Calculations on CuBiO2 (copper bismuth oxide) (#99) with PBE+D4 yield an electronic DOS in a window of about ±0.2 eV centered on the Fermi energy of 0.184 states/eV per atom and an avg. Fermi velocity vF of 5.317 10⁵ m/s.
Calculations on a sheet of TlGaSSe with PBE+D3(BJ) (remark: doubtful) yield an electron affinity (EA) of 4.69 eV.
Calculations on SrZrGaSb (strontium zirconium gallium antimonide) (#38) (-2% strain applied along the [100] axis) with DFT (PBE) yield a maximum first-shell bond length around zirconium of 2.965 Å and an average lateral strain of 1.084 %.
Calculations on AsCl3 (#148) (under 1 GPa pressure) with DFT-LDA (remark: doubtful: it relaxed to a cell whose proportions differ from the given one's by over 8%) yield a reciprocal of the direction-averaged inverse hole effective mass of 2.779 m0.
In the lab, unstrained NaH (Fm-3m) shows a highest zone-centre phonon of 500.3 cm⁻¹ (powder, zone-centre TO phonon). With DFT (PBEsol), we obtain for B1 NaH (ε_biax = +0.5% in the (001) plane) (remark: without LO-TO splitting) a highest optical phonon frequency at Γ of 532 cm⁻¹.
Calculations on intermetallic CoFe (#141) with PET-OMat-S (machine-learned potential) yield a formation energy of 0.04 eV atom⁻¹.
In experiments on Ru (P63/mmc), the bulk modulus is 316 GPa. Calculations on fcc Ru with DFT (PBE) yield a bulk modulus B of 311 GPa.
Calculations on intermetallic LiCd2Al2 (#129) with DFT (PBEsol) yield a ρ of 4.533 g/cm3, a nearest-neighbor distance averaged over all atoms of 2.769 Å, a length of lattice vector a of 4.036 Å, a lattice constant c of 12.85 Å and an average distance from the Cd site to its first coordination shell of 2.867 Å.
Calculations on a sheet of SnGeTe2 (both in-plane lattice constants changed by +4%) with DFT (PBEsol) yield a reciprocal of the direction-averaged inverse hole effective mass of 0.249 m0, a strain energy per atom of 24.47 meV atom⁻¹ and a mean normal membrane stress (tension positive) of 1.865 N/m.
With revPBE+D3(BJ), we obtain for InAlPSb (#25) (ε_biax = +1% in the (001) plane) a computed direct band gap of 0.407 eV.
With MACE-MPA-0 (machine-learned potential), we obtain for PbMn2SeTe2 (#44) an average volume per atom of 34.4 A^3/atom.
Calculations on Ga2TeS (#123) (under 1 GPa pressure) with revTPSS yield an electronic DOS in a window of about ±0.2 eV centered on the Fermi energy of 0.311 states/eV per atom and an avg. Fermi velocity vF of 9.541 10⁵ m/s.
Calculations on cubic double perovskite Sr2CrReO6 with DFT (PBEsol) (remark: doubtful) yield a formation energy of -2.33 eV atom⁻¹.
Calculations on Pb2TeS (#166) with PET-OMat-S (machine-learned potential) yield an average volume per atom of 31.0 A^3/atom.
Experiment gives KTa0.5Nb0.5O3 (alloy) a refractive index of 2.275 (film, at 488 nm). Calculations on K2TaNbO6 (potassium tantalum niobium oxide) (#225) with r2SCAN+D3(BJ)-ATM yield a frequency of the lowest Γ-point optical mode (negative values denote imaginary frequencies) of -127.7 cm⁻¹, an ε∞ (isotropic average) of 5.296, a static refractive index n(0) averaged over directions of 2.301 and a birefringence (ne − no) of 0.000.
When Fe3Pt (Pm-3m) is measured, the ordered moment is 2.7 μB (Cu3Au type, for Fe, 4.2 K, atomically ordered). With DFT (PBE), we obtain for L12 Fe3Pt (Pm-3m) an electronic DOS in a window of about ±0.2 eV centered on the Fermi energy of 1.109 states/eV per atom, an avg. Fermi velocity vF of 2.890 10⁵ m/s, a spin polarisation near the Fermi level of -63.85 % and a largest atomic spin magnetic moment of 2.730 μB.
Calculations on RbLaS2 (rubidium lanthanum sulfide) (#166) (+2% (0001) biaxial strain, out-of-plane dimension fixed) with PET-OMat-S (machine-learned potential) (remark: without LO-TO splitting) yield a highest optical phonon frequency at Γ of 224 cm⁻¹.
Calculations on SnCl4 (P2/c) with PBE+D3(BJ) yield an average volume per atom of 27.2 A^3/atom.
Calculations on AlB6N4P3 (#8) with DFT (PBEsol) (remark: doubtful) yield an electronic DOS in a window of about ±0.4 eV centered on the Fermi energy of 0.096 states/eV per atom.
With DFT-LDA, we obtain for K3NbO8 (potassium niobium oxide) (#121) (at the lattice parameters of Rb3NbO8) (remark: doubtful) a reciprocal of the direction-averaged inverse hole effective mass of 4.764 m0.
Calculations on In4Se3S (P-6m2) with PBE+D3(BJ) yield a length of lattice vector a of 3.997 Å, a lattice constant c of 32.97 Å, a ρ of 5.304 g/cm3 and a nearest-neighbor distance averaged over all atoms of 2.630 Å.
With RPBE, we obtain for PbGeSi (#74) an electronic DOS in a window of about ±0.2 eV centered on the Fermi energy of 0.333 states/eV per atom.
Calculations on GeSiC2 (#156) (ε_biax = +2% in the (0001) plane) with DFT-LDA yield a strain energy per atom of 14.55 meV atom⁻¹ and an average in-plane normal stress (+ tensile, − compressive) of 10.16 GPa.
Calculations on Sc2TiAlO6 (P4/mmm) with DFT (PBEsol) yield a total DOS at the Fermi energy of 0.345 states/eV per atom.